Computed values

strontium metasilicate (SrSiO3) (Pm-3m), Ta substituting for Sr (TaSr), 1 of 7 replaced
functional: DFT-HSE06
remark: doubtful: the moment doesn't fit the electron count, so bands are partly filled on this k-mesh
theoretical widest gap near the Fermi level: 2.922 eV
theoretical gap between filled and empty levels: 0.000 eV
net spin moment of the cell: 1.5 μB
largest spin moment on one atom: 1.522 μB

CaSrBa2S4 (P2/m)
functional: PBEsol+D3
theoretical widest gap near the Fermi level: 2.156 eV
theoretical gap between filled and empty levels: 2.156 eV

Cs4Cl3Br (Cmmm)
functional: DFT-HSE06
theoretical widest gap near the Fermi level: 5.741 eV
theoretical gap between filled and empty levels: 5.741 eV

LiK5Sb2 (R-3m), Mg substituting for Li (MgLi), 1 of 4 replaced
functional: DFT-HSE06
theoretical widest gap near the Fermi level: 0.691 eV
largest spin moment on one atom: 0.026 μB

dolomite-type MnB2SnO6, Ni substituting for B (NiB), 1 of 8 replaced
functional: DFT-HSE06
theoretical widest gap near the Fermi level: 2.880 eV
theoretical gap between filled and empty levels: 0.000 eV
net spin moment of the cell: 21 μB
largest spin moment on one atom: 4.500 μB

FeLa2BaS5 (I4/mcm), neutral La monovacancy (VLa), 36-atom supercell
functional: DFT-HSE06
theoretical widest gap near the Fermi level: 0.774 eV
theoretical gap between filled and empty levels: 0.000 eV
net spin moment of the cell: 19 μB
largest spin moment on one atom: 3.777 μB

Mg2TaN3 (C2/m)
functional: DFT-PBEsol
theoretical widest gap near the Fermi level: 1.105 eV
theoretical gap between filled and empty levels: 1.105 eV

lead diselenide (PbSe2) (Pnnm)
functional: DFT (LDA)
theoretical widest gap near the Fermi level: 0.227 eV
theoretical gap between filled and empty levels: 0.227 eV

Ga4Al2P3Sb3 (P3m1), In substituting for Ga (site 4 of 4), 1 in 12
functional: DFT-HSE06
theoretical widest gap near the Fermi level: 0.346 eV
theoretical gap between filled and empty levels: 0.346 eV

Zn2CdO3 (Pm), neutral O monovacancy (VO) (site 1 of 6), 24-atom supercell
functional: DFT-PBEsol
theoretical widest gap near the Fermi level: 0.966 eV
theoretical gap between filled and empty levels: 0.966 eV

scandium(III) sulfide (Sc2S3) (Fddd)
functional: r2SCAN+rVV10
theoretical widest gap near the Fermi level: 1.303 eV
theoretical gap between filled and empty levels: 1.303 eV
lab value: band gap = 2.78 eV

K2RuO2F4 (C2/m), neutral H interstitial, 36-atom cell
functional: DFT-r2SCAN
theoretical widest gap near the Fermi level: 0.738 eV
theoretical gap between filled and empty levels: 0.738 eV

Ruddlesden-Popper Sr2TiO4 (I4/mmm), Na substituting for Ti, 1 in 5
functional: DFT-HSE06
theoretical widest gap near the Fermi level: 2.792 eV
theoretical gap between filled and empty levels: 0.047 eV
net spin moment of the cell: 3 μB
largest spin moment on one atom: 0.721 μB
lab value: undoped Sr2TiO4 (I4/mmm): band gap = 3.5 eV (powder, UV-Vis against BaSO4)

spinel ZnSc2O4, S substituting for O (SO), doped with 3.12% sulfur
functional: DFT-HSE06
theoretical widest gap near the Fermi level: 4.029 eV
theoretical gap between filled and empty levels: 4.029 eV

CdMgI4 (R-3m), In substituting for Cd (InCd), 1 of 4 replaced
functional: HSE06+D3(BJ)
remark: doubtful
theoretical widest gap near the Fermi level: 1.398 eV

Li9NS3 (Pm-3m)
functional: DFT-HSE06
theoretical widest gap near the Fermi level: 3.507 eV
theoretical gap between filled and empty levels: 3.507 eV

Zn5STe4 (Cm), Cl substituting for Te (site 2 of 2), 1 in 12
functional: DFT-PBEsol
theoretical widest gap near the Fermi level: 0.962 eV
theoretical gap between filled and empty levels: 0.000 eV

CrAgRb2Cl6 (Fm-3m), neutral antisite Ag on the Cr sublattice (AgCr), 40-atom supercell
functional: DFT-PBEsol
theoretical widest gap near the Fermi level: 0.424 eV
theoretical gap between filled and empty levels: 0.000 eV

AuLaBaTe3 (P2_1/m), neutral Li at an interstitial site (Li_i), 24-atom supercell
functional: WC
theoretical widest gap near the Fermi level: 0.570 eV
theoretical gap between filled and empty levels: 0.000 eV

In3Ga3Se5Te (P3m1)
functional: evGW0@r2SCAN
theoretical widest gap near the Fermi level: 1.405 eV
theoretical gap between filled and empty levels: 1.405 eV

magnesium tetraboride (MgB4) (Pnma), Li substituting for B (LiB) (5-fold site), 1 of 32 replaced
functional: DFT-HSE06
theoretical widest gap near the Fermi level: 0.232 eV
theoretical gap between filled and empty levels: 0.000 eV

TiMnPtAl (F-43m)
functional: DD-r2SCANH
theoretical widest gap near the Fermi level: 0.676 eV
theoretical gap between filled and empty levels: 0.676 eV

Pd6AgYO8 (Pm-3), neutral O monovacancy (VO), 32-atom supercell
functional: DFT-HSE06
theoretical widest gap near the Fermi level: 0.528 eV
theoretical gap between filled and empty levels: 0.528 eV

Al2MgSe4 (P-42m), P substituting for Se (PSe), 1 of 16 replaced
functional: r2SCAN+D4
remark: doubtful
theoretical widest gap near the Fermi level: 1.283 eV

HgCd3S3Se (R3m), Bi substituting for Hg (BiHg), 1 of 4 replaced
functional: DFT (LDA)
theoretical widest gap near the Fermi level: 0.547 eV
theoretical gap between filled and empty levels: 0.000 eV

B3 beryllium selenide, Bi substituting for Be (BiBe), 1 of 27 replaced
functional: DFT-PBEsol
theoretical widest gap near the Fermi level: 1.219 eV
theoretical gap between filled and empty levels: 0.000 eV
lab value: undoped BeSe (F-43m): band gap = 4.2 eV

ZnVO3 (Cmcm), N substituting for O (4-fold site), 1 in 18
functional: DFT-HSE06
remark: doubtful
theoretical widest gap near the Fermi level: 1.810 eV

α-quartz silica, vanadium substituting for Si, 1 of 9 replaced
functional: DFT-r2SCAN
remark: doubtful
theoretical widest gap near the Fermi level: 2.921 eV
lab value: undoped SiO2 (quartz, P3121): band gap = 9.0 eV (approximate)

BaCu2Te2 (Pnma)
functional: GW (G0W0@r2SCAN)
theoretical widest gap near the Fermi level: 1.002 eV
theoretical gap between filled and empty levels: 1.002 eV

HgKRbTe (F-43m), Sr substituting for K (SrK), 1 of 8 replaced
functional: MS-B86bl
remark: doubtful: the moment doesn't fit the electron count, so bands are partly filled on this k-mesh
theoretical widest gap near the Fermi level: 1.977 eV
theoretical gap between filled and empty levels: 0.000 eV

silicon pyrophosphate (SiP2O7) (P2_1/c), Bi substituting for Si (BiSi), 1 of 4 replaced
functional: DFT-r2SCAN
theoretical widest gap near the Fermi level: 3.927 eV
theoretical gap between filled and empty levels: 0.246 eV

AlScN2 (R3m), neutral N monovacancy (VN) (next to 3 Al and 1 Sc), 32-atom supercell
functional: SCAN+rVV10
remark: doubtful: the moment doesn't fit the electron count, so bands are partly filled on this k-mesh
theoretical widest gap near the Fermi level: 0.981 eV
theoretical gap between filled and empty levels: 0.000 eV